| crystal | space group | system | method | remark | result | lab value |
|---|---|---|---|---|---|---|
| Mo₂Nb₄ZrHfC₆ | Pm, no. 6 | - | PET-OMat-S (machine-learned potential) | - | energy of formation -0.48 eV/atom | - |
| MnFe₃PdNi₃ intermetallic | Imm2, no. 44 | - | GGA-PBEsol | - | lattice constant a 3.580 Å; lattice constant b 3.583 Å; lattice constant c 14.42 Å; density 9.068 g/cm³; mean distance to the nearest neighbour 2.498 Å | - |
| hafnium molybdenum tungsten nitride (HfMoWN₃) | Imm2, no. 44 | - | PET-OMat-S (machine-learned potential) | - | volume 11.3 Å³/atom | - |
| cesium lanthanum bismuth sulfide (Cs₂La₂Bi₂S) | I4/mmm, no. 139 | - | r²SCAN | - | density 5.329 g/cm³; mean distance to the nearest neighbour 3.235 Å; lattice constant a 5.618 Å; lattice constant c 19.62 Å; mean distance from the La site to its 2 nearest neighbours 2.809 Å | - |
| ZrTaSn2Te8 | P2/m | - | MS-B86bl | - | density of states within about 0.4 eV of the Fermi level 0.447 states/eV per atom | - |
| Pd₇Sn₃ intermetallic | C2/m, no. 12 | +3% (001) biaxial strain, out-of-plane dimension fixed | HSE03 | - | density of states within about 0.2 eV of the Fermi level 0.368 states/eV per atom; energy relative to the unstrained cell 27.50 meV/atom; mean in-plane stress, positive in tension 8.059 GPa | - |
| alpha-Sn₄Ir | - | - | HSE | - | calculated band gap 0.00 eV | Sn4Ir (I41/acd): band gap = 0 eV (a metal, no gap) |
| CdZnCs₄Sb₂H₂ | Pm, no. 6 | ε_[001] = -0.5%, uniaxial | r²SCAN | doubtful | hole mass (harmonic mean over directions) 0.412 m_e | - |
| magnesium manganese platinum nitride (MgMnPt₂N) | P4/mmm, no. 123 | - | GGA-PBEsol | not the ground state; doubtful | density of states within about 0.2 eV of the Fermi level 0.611 states/eV per atom; spin polarisation near the Fermi level -1.72 %; largest spin moment on one atom 2.909 μB; magnetocrystalline anisotropy (positive for an easy axis) 1.106 meV/atom; magnetocrystalline anisotropy per volume (positive for an easy axis) 13.05 MJ/m³; orbital moment of the most magnetic element 0.022 μB | - |
| VZnGa₂ intermetallic | I-4m2, no. 119 | - | DFT-LDA | - | density of states within about 0.2 eV of the Fermi level 0.477 states/eV per atom; mean Fermi velocity 3.734 10⁵ m/s | - |
| zinc indium selenide | R3m, no. 160 | biaxially strained by +3% in the (0001) plane | SevenNet-0+D3(BJ) (machine-learned potential) | - | energy relative to the unstrained cell 10.82 meV/atom; mean in-plane stress, positive in tension 2.148 GPa | - |
| copper nickel oxide (CuNiO₂) | Pmmm, no. 47 | ε_[010] = -1%, uniaxial | HSE | - | density of states within about 0.4 eV of the Fermi level 0.204 states/eV per atom | - |
| Ta₈Ru₃Cu₅ intermetallic | P4mm, no. 99 | - | MACE-MPA-0 (machine-learned potential) | - | lowest optical phonon at the zone centre (negative if imaginary) 36.29 cm⁻¹ | - |
| ZnCd₅Se₅Te | Pmm2, no. 25 | - | HSE | - | calculated smallest direct gap 1.323 eV | - |
| Ba2AlO4 | I4/mmm | - | HSE | - | volume 14.6 Å³/atom | - |
| manganese germanide (MnGe₂) | P4/mmm, no. 123 | ferromagnetic | GGA-PBEsol | - | energy of formation -0.10 eV/atom | - |
| Zr₈V intermetallic | I4/mmm, no. 139 | biaxially strained by -1.5% in the (001) plane | PET-OMat-S (machine-learned potential) | - | volume 21.9 Å³/atom | - |
| Si₂S₃ | P-31m, no. 162 | - | LAK | - | reflectance at 589 nm 24.89 %; refractive index at 589 nm 2.973; extinction coefficient at 589 nm 0.223; refractive index at 193 nm 2.685; extinction coefficient at 193 nm 2.090 | - |
| Ti₆C₃N₂ | C2/m, no. 12 | -3% (010) biaxial strain, out-of-plane dimension fixed | optPBE-vdW | - | density of states within about 0.4 eV of the Fermi level 0.353 states/eV per atom; energy relative to the unstrained cell 35.23 meV/atom; mean in-plane stress, positive in tension -18.20 GPa | - |
| GaTi₄C₂S | P-6m2, no. 187 | - | GGA-PBEsol | - | energy of formation -1.12 eV/atom | - |
| C₃₆H₃₀Se₆ | P-1, no. 2 | - | r²SCAN | doubtful: it includes the strain energy of another functional's geometry | energy of formation 0.03 eV/atom | - |
| Ba₄AsS₃ | Pm-3m, no. 221 | - | GGA-PBEsol | - | volume 32.6 Å³/atom | - |
| TaNbSn₄ intermetallic | I422, no. 97 | biaxially strained by +4.5% in the (110) plane | r²SCAN | - | density of states within about 0.2 eV of the Fermi level 0.588 states/eV per atom; energy relative to the unstrained cell 55.95 meV/atom; mean in-plane stress, positive in tension 7.714 GPa | - |
| zirconium hafnium platinum selenide (Zr₂Hf₂PtSe₁₀) | P3m1, no. 156 | - | r²SCAN+rVV10 | - | volume 24.7 Å³/atom | - |